{"compound": "Ga3PAsSb", "space_group": "P3m1, #156", "method": "DFT-PBEsol", "remark": "without LO-TO splitting", "highest-frequency Γ mode without LO–TO splitting [cm-1]": 352}
{"compound": "Ba2GeI6", "space_group": "R-3m, #166", "method": "rVV10", "remark": "without LO-TO splitting", "highest-frequency Γ mode without LO–TO splitting [cm-1]": 138}
{"compound": "AuPtPd2", "space_group": "P4/mmm, #123", "method": "DFT-PBEsol", "remark": "without LO-TO splitting", "highest-frequency Γ mode without LO–TO splitting [cm-1]": 204}
{"compound": "Fe5Ge", "space_group": "Cmmm, #65", "method": "DFT (r2SCAN)", "remark": "without LO-TO splitting", "highest-frequency Γ mode without LO–TO splitting [cm-1]": 303}
{"compound": "In2N", "space_group": "I4_1/amd, #141", "method": "PET-OMat-S (machine-learned potential)", "remark": "without LO-TO splitting", "highest-frequency Γ mode without LO–TO splitting [cm-1]": 462}
{"compound": "ordered Ga0.2Al0.8P", "space_group": "I-4, #82", "system": "+0.5% (110) biaxial strain", "method": "DFT (r2SCAN)", "remark": "without LO-TO splitting", "highest-frequency Γ mode without LO–TO splitting [cm-1]": 439}
{"compound": "FrNa2AsS4", "space_group": "I-42m", "method": "DFT-PBEsol", "remark": "without LO-TO splitting", "highest-frequency Γ mode without LO–TO splitting [cm-1]": 397}
{"compound": "InIr2Y2", "space_group": "Immm, #71", "system": "+3% (100) biaxial strain", "method": "DFT-PBEsol", "remark": "without LO-TO splitting", "highest-frequency Γ mode without LO–TO splitting [cm-1]": 191}
{"compound": "Pb2Na2S3", "space_group": "C2/m, #12", "method": "hybrid DFT (HSE06)", "remark": "without LO-TO splitting", "highest-frequency Γ mode without LO–TO splitting [cm-1]": 258}
{"compound": "ordered Rb0.5Li0.5GaS2", "space_group": "I-4, #82", "system": "+1% (100) biaxial strain", "method": "PET-OMAD-S (machine-learned potential)", "remark": "without LO-TO splitting", "highest-frequency Γ mode without LO–TO splitting [cm-1]": 355}
{"compound": "PbY2CdO6", "space_group": "R3, #146", "method": "DFT (r2SCAN)", "remark": "without LO-TO splitting", "highest-frequency Γ mode without LO–TO splitting [cm-1]": 574}
{"compound": "2H-NbSe2", "space_group": "P63/mmc", "system": "+4.5% shear strain between [1-100] and [0001]", "method": "rVV10", "remark": "without LO-TO splitting", "highest-frequency Γ mode without LO–TO splitting [cm-1]": 281}
{"compound": "molybdenum diarsenide", "space_group": "C2/m, #12", "system": "at a pressure of 5 GPa", "method": "PET-OMAD-S (machine-learned potential)", "remark": "without LO-TO splitting", "highest-frequency Γ mode without LO–TO splitting [cm-1]": 316}
{"compound": "ScMgTlI2Br4", "space_group": "C2, #5", "method": "DFT (r2SCAN)", "remark": "without LO-TO splitting", "highest-frequency Γ mode without LO–TO splitting [cm-1]": 269}
{"compound": "AgY2NaSe4", "space_group": "P2/m, #10", "method": "DFT (r2SCAN)", "remark": "without LO-TO splitting", "highest-frequency Γ mode without LO–TO splitting [cm-1]": 218}
{"compound": "SnCd3S2Se2", "space_group": "Cmmm, #65", "system": "at the lattice parameters of Pb3SnS2Se2", "method": "PET-MAD-S 1.6 (machine-learned potential)", "remark": "without LO-TO splitting", "highest-frequency Γ mode without LO–TO splitting [cm-1]": 166}
{"compound": "trigonal elemental selenium", "space_group": "P3_121, #152", "system": "+0.75% [1-100] uniaxial strain", "observed": "unstrained Se (trigonal selenium, P3121): highest zone-centre phonon 237 cm⁻¹ (single crystal, A1, Raman)", "method": "optB88-vdW", "remark": "doubtful: it relaxed to a cell whose proportions differ from the given one's by over 8%; without LO-TO splitting", "highest-frequency Γ mode without LO–TO splitting [cm-1]": 199}
{"compound": "AgLaO2", "space_group": "R-3m", "method": "PET-MAD-S 1.6 (machine-learned potential)", "remark": "without LO-TO splitting", "highest-frequency Γ mode without LO–TO splitting [cm-1]": 564}
{"compound": "monoclinic wolframite-type CuWO4", "space_group": "P2/c", "system": "+3% biaxial strain in the (010) plane, other dimensions held", "observed": "unstrained CuWO4 (P-1): highest zone-centre phonon 905.9 cm⁻¹ (single crystal, Raman scattering)", "method": "PET-OMat-S (machine-learned potential)", "remark": "not the ground state; without LO-TO splitting", "highest-frequency Γ mode without LO–TO splitting [cm-1]": 845}
{"compound": "CoRuHfSi", "space_group": "F-43m, #216", "method": "DFT-PBEsol", "remark": "without LO-TO splitting", "highest-frequency Γ mode without LO–TO splitting [cm-1]": 255}
{"compound": "TiNbGe", "space_group": "I4/mmm, #139", "method": "hybrid DFT (HSE06)", "remark": "without LO-TO splitting", "highest-frequency Γ mode without LO–TO splitting [cm-1]": 402}
{"compound": "RuTiWTa", "space_group": "F-43m, #216", "system": "at the lattice parameters of TaWMoRu", "method": "PET-OMAD-S (machine-learned potential)", "remark": "without LO-TO splitting", "highest-frequency Γ mode without LO–TO splitting [cm-1]": 282}
{"compound": "Mo2Nb", "space_group": "Cmme, #67", "method": "DFT-PBEsol", "remark": "without LO-TO splitting", "highest-frequency Γ mode without LO–TO splitting [cm-1]": 261}
{"compound": "Ga3AlAsSb3", "space_group": "P3m1", "system": "-2% uniaxial strain along [11-20]", "method": "DFT (r2SCAN)", "remark": "without LO-TO splitting", "highest-frequency Γ mode without LO–TO splitting [cm-1]": 334}